Computed values

At the PET-MAD-S 1.6 (machine-learned potential) level, Cd2Mg2ZnSe5 (space group R3m) shows a volume of 26.6 Å³ per atom.
According to PET-OMat-S (machine-learned potential), gamma′-tetranickel nitride (-0.8% biaxial strain in the (001) plane) has a volume of 10.2 Å³ per atom.
According to DFT-HSE06, hexagonal CoMg<sub>2</sub>Sn (space group #194) (-1% uniaxial strain along [11-20]) has a volume of 17.8 Å³ per atom.
At the AM05 level, tetragonal BaIn<sub>5</sub>Pt (space group #123) shows an energy of formation of -0.39 eV per atom.
According to DFT-HSE06, monoclinic Br<sub>4</sub>Cl<sub>2</sub>Rb<sub>2</sub>Zr (space group #12) has a calculated smallest direct gap of 4.058 eV.
At the PET-OMat-S+D3(BJ) (machine-learned potential) level, monoclinic Ag<sub>4</sub>Au<sub>4</sub>SSe<sub>3</sub> (space group #8) (remark: doubtful: it relaxed to a cell whose proportions differ from the given one's by over 8%) shows a volume of 22.9 Å³ per atom.
At the rVV10 level, triclinic Nb<sub>2</sub>S<sub>8</sub>SnTi (space group #2) (remark: doubtful: the cell and its end members may not have kept one structure) shows an energy of mixing from NbSnS4 and NbTiS4 in the C2/m structure of 30.99 meV/atom.
At the DFT-PBEsol level, monoclinic As<sub>2</sub>Fr<sub>2</sub>Ga<sub>2</sub>O (space group #12) shows a mean electron mass of 0.24 electron masses.
According to r²SCAN+D3(BJ)-ATM, rhombohedral calcium hexafluorotitanate (space group #148) has a volume of 17.4 Å³ per atom. As measured, CaTiF6 (R-3m) has a volume of 16.99 Å³/atom (diffraction).
According to rVV10, Pt3TeSe5 (space group P3m1) has a volume of 22.5 Å³ per atom.
At the DFT-r2SCAN level, trigonal C<sub>2</sub>In<sub>2</sub>VZr<sub>3</sub> (space group #156) shows a lattice constant a of 3.291 Å, a lattice constant c of 14.61 Å, a density of 7.006 g/cm³ and a mean distance to the nearest neighbour of 2.435 Å.
According to DFT-r2SCAN, rhombohedral tantalum monosulfide (space group #166) has a density of states within about 0.2 eV of the Fermi level of 0.856 states/eV per atom and a mean Fermi velocity of 5.283 10⁵ m/s.
At the DFT-r2SCAN level, trigonal CdKLiO<sub>2</sub> (space group #156) shows a highest zone-centre vibration of the computed cell of 512.0 cm⁻¹.
According to DFT-r2SCAN, triclinic AgAsGeP<sub>2</sub>Si (space group #1) has a volume of 21.0 Å³ per atom.
At the DFT-PBEsol level, tetragonal C<sub>2</sub>La<sub>2</sub>Ni (space group #139) shows a volume of 18.1 Å³ per atom.
According to vdW-DF3-opt2, orthorhombic GaNi<sub>2</sub>Zr<sub>2</sub> (space group #65) has a density of states within about 0.2 eV of the Fermi level of 0.796 states/eV per atom.
According to PBEsol+DMFT, Cu3Au-type Ir<sub>3</sub>Ti has a largest lasting moment of a d shell in the paramagnet of 0.000 μB, a largest instantaneous moment of a d shell of 1.565 μB and a mass enhancement of the quasiparticles of 1.015.
According to rev-vdW-DF2, orthorhombic Au<sub>2</sub>SbTe (space group #38) (remark: doubtful: it relaxed to a cell whose proportions differ from the given one's by over 8%) has an energy of formation of 0.04 eV per atom.
According to DFT-r2SCAN, tetragonal CoSiSr (space group #129) has a density of states within about 0.2 eV of the Fermi level of 0.511 states/eV per atom.
At the DFT-HSE06 level, Ga3Al2AsN2P2 (space group Cm) shows a calculated band gap of 0.27 eV.
At the DFT-HSE06 level, tetragonal AlGa<sub>2</sub>Zr (space group #123) shows an energy of formation of -0.51 eV per atom.
At the DFT-HSE06 level, RbTlBa2Cl6 (space group R3) shows a calculated band gap of 5.71 eV.
According to DFT-r2SCAN, tetragonal Mg<sub>2</sub>N<sub>2</sub>OSSc<sub>2</sub> (space group #139) (remark: doubtful: the cell and its end members may not have kept one structure) has an energy of mixing from MgScNO and MgScNS in the P4/mmm structure of 53.46 meV/atom.
At the SevenNet-0 (machine-learned potential) level, MnN (space group P-62m) shows an energy of formation of -0.12 eV per atom.
According to DFT-HSE06, tetragonal Ag<sub>2</sub>Hf (space group #129) (at 5 GPa) has a density of states within about 0.2 eV of the Fermi level of 0.215 states/eV per atom.
According to DFT-r2SCAN, LiYF4 (space group P4/mmm) (remark: doubtful) has a mean electron mass of 2.00 electron masses.
At the rSCAN level, orthorhombic N<sub>2</sub>ScV<sub>2</sub> (space group #71) (remark: doubtful: it includes the strain energy of another functional's geometry) shows an energy of formation of -1.43 eV per atom.
According to OFR2, Ti3Ru3GeSi2 (space group P-62m) has a density of states within about 0.2 eV of the Fermi level of 0.553 states/eV per atom.
According to DFT-r2SCAN, orthorhombic HfSiZr (space group #46) has a lattice constant a of 5.236 Å, a lattice constant b of 6.594 Å, a lattice constant c of 6.594 Å, a density of 8.689 g/cm³ and a mean distance to the nearest neighbour of 2.744 Å.
At the DFT-PBEsol level, rhombohedral Al<sub>2</sub>GaIn<sub>2</sub>N<sub>5</sub> (space group #160) shows a calculated smallest direct gap of 0.801 eV.
According to PET-OMat-S (machine-learned potential), tetragonal Al<sub>5</sub>Ru<sub>3</sub> (space group #99) has a volume of 14.9 Å³ per atom.
At the MACE-MPA-0 (machine-learned potential) level, rhombohedral PbS<sub>2</sub>Se<sub>3</sub>Zn<sub>4</sub> (space group #160) (on the lattice of HgZn4S2Se3) (remark: without LO-TO splitting) shows a top optical phonon of 343 cm⁻¹.